With PBEsol, we obtain for Hf₂TiN₃ (space group Immm) (under biaxial strain of +3% in the (010) plane, other dimensions fixed) a ⟨dNN⟩ of 2.207 angstrom, a distance from titanium to the closest atom in its first coordination shell of 2.206 angstrom and a largest Ti–ligand distance in the first coordination shell of 2.282 angstrom. With PBEsol, we obtain for InGaO3 (space group Cm) (+1% uniaxial strain along [001]) (remark: doubtful) a hole effective mass mh* harmonically averaged over directions of 1.753 m0. Calculations on AgCuAu₂Sn₂ (space group Immm) (uniaxial [001] strain of +1.5%) with PET-OMat-S (machine-learned potential) yield a strain energy per atom of 0.820 meV per atom and an applied uniaxial stress (σ > 0 for tension) of 0.843 GPa. Calculations on fluorite-type Al₂Cu (space group Fm3̄m) with PBE+D3(BJ) yield a near-Fermi-level density of states (DOS, window half-width ≈ 0.2 eV) of 0.285 states/eV per atom and an avg. Fermi velocity vF of 11.46 10⁵ m/s. Calculations on MnCu₇Bi₄ (space group Amm2) with PBE yield a theoretical density of 10.06 g/cm3, a ⟨dNN⟩ of 2.669 angstrom, a length of lattice vector a of 4.116 angstrom, a unit-cell edge length b of 8.183 angstrom, a unit cell dimension c of 13.09 angstrom and a ⟨dNN⟩ (Bi site, 9-fold coordination) of 2.924 angstrom. Calculations on gamma-GaSe (under biaxial strain of +2.4% in the (0001) plane, other dimensions fixed) with r2SCAN yield a hole effective mass mh* harmonically averaged over directions of 0.295 m0. Experimentally, GaSe (phase not stated) has a hole mass of 0.5 m_e (density-of-states, approximate value, p-type, Hall constant). With r2SCAN+D3(BJ)-ATM, we obtain for alpha-Si3N4 (space group P31c) a lowest optical phonon frequency at Γ (imaginary shown as negative) of 202.6 1/cm and an orientationally averaged electronic relative permittivity εr,∞ of 4.010. In experiments on Si3N4 (phase not stated), the electronic permittivity is 4. Calculations on In₂Te₅ (space group I4/m) (uniaxial [001] strain of +1.5%) with PBEsol (remark: without LO-TO splitting) yield a top zone-centre optical mode of 185 1/cm. Calculations on CaZn₂P₂ (space group P3̄m1) (uniaxial [0001] strain of -2%) with PBEsol yield a volume per atom of 18.3 Å³ per atom. Experimentally, unstrained CaZn2P2 (P-3m1) has a volume of 19.31 Å³/atom (diffraction). Calculations on MgTiO3 (space group R3c) (on the lattice of MgSiO3) with PBE+U yield a theoretical direct band gap of 4.447 eV. In the lab, unstrained MgTiO3 (geikielite, R-3) shows a band gap of 3.7 eV. With PBEsol, we obtain for wurtzite CdTe (space group P63mc) (-2% biaxial strain in the (11-20) plane) a strain energy per atom of 5.464 meV per atom and an avg. in-plane stress (+ = tension) of -1.146 GPa. Calculations on NbVMoO₈ (space group Cm) (uniaxial [001] strain of +2%) with PBEsol yield a hole effective mass mh* harmonically averaged over directions of 2.147 m0, a strain energy per atom of 1.372 meV per atom and an applied uniaxial stress (σ > 0 for tension) of 2.008 GPa.